ErNiGe3 (space group Cmmm) by DFT (r2SCAN) => formation energy -0.6 eV per atom
VCo (space group P4/mmm) by DFT-PBE => largest atom-resolved magnetic moment 0.23 Bohr magnetons, μ0M 0.00 T, magnitude of the spin polarization at the Fermi level 0.0 %, energy by which FM order is favored over the best competing order -1 meV per magnetic atom
K2HfCl6 (space group P2_1/c) by r2SCAN+rVV10 => density 3.17 g/cc, formation energy ΔEcp relative to the most competing phases -103 meV/atom, cohesive energy (E_coh) 4.15 eV per atom
Na7O2Cl3 (space group Immm) by DFT (r2SCAN) => formation energy -1.6 eV per atom
NaDyCl4 (space group P2/c) by r2SCAN+rVV10 => formation energy -2.5 eV per atom
beryllium-doped GaSb with a dopant concentration of 10^18.3 cm⁻³, annealed at 400 °C after growth at 400 °C, an anion share of 0.6 and a hydrogen partial pressure of 10^−1 bar by HSE (33% exact exchange) with PBEsol spin-orbit shift => acceptor energy level 0.0107 eV
tetragonal BaO2, non-spin-polarized by r2SCAN+rVV10 => volume per atom 16 Å³ per atom; vs experimental value: BaO2 (I4/mmm): volume = 16.52 Å³/atom (diffraction)
Me2NSiH2Me (T = 300 °C) by B3LYP-D3(BJ) => ΔEr on the oxide surface -0.70 eV
diamond NV⁻ (back-site Si, ¹³C abundance 0.53%, ²⁹Si abundance 10%) at strain ε = (0, 0, +1)% by our DFT code (PBE, 216 sites) and PyCCE => isotropic ¹³C hyperfine coupling constant A_iso at C1 128 MHz, nuclear memories per centre 0.278, spin dephasing time T2* 3.68 µs, Hahn-echo T2 1.84 ms
BaPd2As2(001) slab (space group P4/mmm), different surface termination by DFT (r2SCAN) => γ_surf 0.8 J m-2
InSnF7 (space group P2_1) by r2SCAN+rVV10 => net spin moment 0.0 Bohr magnetons per atom
Si2As2S (space group Cc) by r2SCAN+rVV10 => computed bandgap energy 1.6 eV
ScZrNi2Pb2 (space group I-42d) by DFT (r2SCAN) => density 9.26 g/cc, cohesive energy (E_coh) 4.58 eV per atom, density of states at the Fermi level 0.73 per eV per atom
EuF3 (space group P6_3/mmc) by DFT (r2SCAN) (remark: the magnetic order is undecided) => net spin moment 1.5 Bohr magnetons per atom
SnCl4 (space group P21/c) by r2SCAN+rVV10 => computed Eg (direct) 2.38 eV
NV⁻ in 3C-SiC with side Sn+Sn+Sn by our DFT code (PBE, 216 sites) => axial zero-field splitting 1269 MHz, rhombic ZFS parameter 0.444 MHz, isotropic ¹³C hyperfine coupling constant A_iso at C1 85.5 MHz, ¹³C anisotropic hyperfine parameter b (C1 site) 20.6 MHz
UB2O6 (space group C2/c) by r2SCAN+rVV10 => net spin moment 0.0 Bohr magnetons per atom
Ru: the Ru(0001) surface with 1 F and 2 H added, structure 93ef1a by our DFT code (PBEsol) => net change in energy since the start -3.74 eV
H in Rh with 1000 ppm Ir at 150 °C by our DFT code (LDA) => migration energy 0.557 eV, trap-site binding energy -0.00795 eV, log₁₀ of the apparent diffusion constant in m²·s⁻¹ -12.96, log10 KS,eff (KS,eff in mol m⁻³ Pa^−½) 0.128
UPt2Si2 (space group P4/nmm), interstitial H by DFT (r2SCAN) => interstitial hydrogen binding energy -0.49 eV, effective volume of one added hydrogen atom 2.6 Å3, change in the cell's net magnetic moment due to a single hydrogen interstitial 0.05 Bohr magnetons
GaP-on-GaAs stack (GaAs strain −1%, cation-first sequence) by VASP (LAK) (remark: positive if it keeps its carrier in the second material) => valence band offset (VBO) 0.414 eV, conduction band discontinuity -0.104 eV
HfSi2 (space group Pmmn) by DFT (r2SCAN) => formation energy -0.5 eV per atom
MgZrAs2 (space group I41/amd), (100) surface by RPBE => ΔE_H (RPBE) 0.55 eV, RPBE-calculated adsorption energy E_ads for CO -0.56 eV, E_ads(H) − E_ads(CO) (RPBE) 1.11 eV
ATO-type AlAsO4 at 330 K and 4 bar by PBE-D3(BJ) => E_rel (referenced to the quartz form) 10.9 kJ/mol per T
AcPtP (space group P213), (110) surface by DFT (r2SCAN) => workfunction 2.1 eV
Cs2NaBiCl6 (space group Fm-3m) by r2SCAN+rVV10 => net spin moment 0.0 Bohr magnetons per atom
Co3Ni2RuP3 (space group Amm2) by DFT (LDA) => volume per atom 11 Å³ per atom
Zn2SnS4 (space group I-42m) by r2SCAN+rVV10 => density 4.07 g/cc, cohesive energy (E_coh) 3.46 eV per atom
Lu3Si5 contact to 2 × 10²⁰ cm⁻³ doped Si by DFT-PBE => ideal work of adhesion 2.56 J m-2
Ni2Be4C (space group I4/mmm) by DFT (r2SCAN) => formation energy -0.1 eV per atom
Ca2PdH4 (space group I4/mmm), (110) surface by r2SCAN+rVV10 => γ_surf 0.9 J m-2
SrBr2 (space group Pnma) by r2SCAN+rVV10 => computed bandgap energy 5.1 eV